Computed values

zinc-blende CdTe [F-43m]
functional: GGA-PBE
V/N: 35.9 Å3/atom
experimental value: volume 34.01 Å³/atom (diffraction)